DFT results

Crystal	Symmetry	Case	Functional	Remark	Result	lab value
Pt2Ni2AgRu3	Amm2	-	r²SCAN	doubtful: the average over energy may be far from the value at the Fermi level itself, and can even change the other way	density of states within about 0.4 eV of the Fermi level 1.336 states/eV per atom	-
AgGa4AlSe8	No. 111	fixed AgIn4AlSe8 cell	HSE06	doubtful	hole mass (harmonic mean over directions) 1.279 m_e	-
Cu4Zn2SiGeSe4Te4	Amm2	-	PBEsol	-	volume 24 Å³/atom	-
Al2SnI6	No. 146	-	r²SCAN+D3(BJ)	-	formation energy -0.8 eV/atom	-
BaZn2Si	No. 194	-	r²SCAN	-	density 5.223 g/cm³; mean distance to the nearest neighbour 2.771 Å; lattice constant a 4.303 Å; lattice constant c 11.74 Å; shortest distance from Zn to another atom 2.581 Å	-
RbFeI3	No. 194	↑↑↓↓ spin order	HSE12s	-	net magnetic moment 0.0 μB/atom	-
tetrataenite (NiFe)	-	+6.75% [001]/[110] shear strain	r²SCAN	-	density of states within about 0.2 eV of the Fermi level 0.604 states/eV per atom; mean Fermi velocity 5.185 10⁵ m/s; spin polarisation near the Fermi level -56.06 %; largest spin moment on one atom 2.959 μB; energy relative to the unstrained cell 18.31 meV/atom; shear stress 7.979 GPa	unstrained NiFe (alloy, Fm-3m): ordered moment = 2.6 μB (for Fe, neutron diffuse scattering)
chalcopyrite AgInS2	I-42d	+0.75% biaxial strain in the (001) plane	LDA	-	computed band gap 0.2 eV	unstrained AgInS2 (chalcopyrite, I-42d): band gap = 1.91 eV (300 K, direct, photoconductivity)
Hf4CrN5	R-3m	-	PET-OMat-S (machine-learned potential)	-	lowest optical phonon at the zone centre (negative if imaginary) 76.98 cm⁻¹	-
Co6Pd2FeNi	No. 38	-	PBEsol+DMFT	-	largest lasting moment of a d shell in the paramagnet 2.334 μB; largest instantaneous moment of a d shell 2.664 μB	-
Sn2Ge5S7	R-3m	-	LDA	-	computed band gap 0.0 eV	-
RhCoNi2Ag2	No. 8	-	PBEsol	-	net magnetic moment 0.6 μB/atom	-
Te2AsPCl2	Cm	-	OFR2	-	hole mass (harmonic mean over directions) 0.671 m_e	-
Cs2NaBi	No. 194	-	LDA	-	shear modulus (Hill average) 8.88 GPa; Young's modulus (Hill average) 22.51 GPa; elastic constant C11 28.11 GPa; elastic constant C12 10.54 GPa; elastic constant C13 10.09 GPa; elastic constant C33 27.76 GPa	-
CrNi2	No. 62	-	HSE06	-	volume 11 Å³/atom	-
BaCeCo2O6	No. 123	-	MS-PBEl	doubtful	largest spin moment on one atom 0.000 μB	-
BeHgSi2As4	No. 82	-	MACE-MPA-0 (machine-learned potential)	-	bulk modulus 71 GPa	-
β-cristobalite-type germanium dioxide	No. 122	-	Hartree-Fock	-	elastic constant C33 71.21 GPa; elastic constant C44 22.66 GPa; Poisson's ratio (Hill average) 0.173; longitudinal speed of sound in a polycrystal 4.424 km/s; transverse speed of sound in a polycrystal 2.782 km/s; elastic Debye temperature 351.6 K	GeO2 (amorphous): Poisson's ratio = 0.21, longitudinal speed of sound = 3.61 km/s (290 K), Debye temperature = 307 K (from elastic constants, sound velocities); GeO2 (rutile, P42/mnm): transverse speed of sound = 4.9 km/s (298 K)
Ru3Cu2Co7	No. 156	-	r²SCAN	-	density of states within about 0.4 eV of the Fermi level 0.862 states/eV per atom; spin polarisation near the Fermi level -33.36 %; largest spin moment on one atom 1.874 μB	-
Mg5Sn3	No. 123	fixed Cd5Sn3 cell	AM05	-	density of states within about 0.2 eV of the Fermi level 0.454 states/eV per atom	-
BaPd2S4	P21/m	-	r²SCAN	-	computed band gap 1.1 eV	-
PbAg2C2O6	No. 147	fixed CaAg2C2O6 cell	DSH	-	computed smallest direct gap 5.377 eV	-
C4H12Br4FeP	No. 216	biaxially strained by +2% in the (001) plane, cell otherwise fixed	HSE06+D3	without LO-TO splitting	highest zone-center phonon frequency 3150 cm-1	-
In2AlF6	No. 12	-	LDA	-	density of states within about 0.2 eV of the Fermi level 0.060 states/eV per atom	-
NaScSe2	P3m1	-	r²SCAN	-	formation energy -1.8 eV/atom	-
CdSnS	No. 156	-	PBEsol	-	volume 23 Å³/atom	-
KRb5Ag2Br4	No. 12	-	HSE06	-	bulk modulus 10 GPa	-
C4H12Si	Pnma	-	r²SCAN+D3(BJ)	-	hole mass (harmonic mean over directions) 2.160 m_e	-
Zr5Se4	No. 87	-	r²SCAN+SOC	-	volume 22 Å³/atom	-
C10Cl8	P21/c	-	vdW-DF3-opt2	-	volume 17 Å³/atom	volume = 17.53 Å³/atom (100 K, diffraction)
V6MoFe	No. 65	-	r²SCAN	-	density of states within about 0.2 eV of the Fermi level 1.046 states/eV per atom; energy relative to the P4/mmm structure -3.44 meV/atom	-
dimanganese phosphide	No. 194	-	r²SCAN	-	density of states within about 0.2 eV of the Fermi level 0.638 states/eV per atom; shear modulus (Hill average) 107.5 GPa; Young's modulus (Hill average) 278.3 GPa; elastic constant C11 321.0 GPa; elastic constant C12 121.1 GPa; elastic constant C13 187.9 GPa	-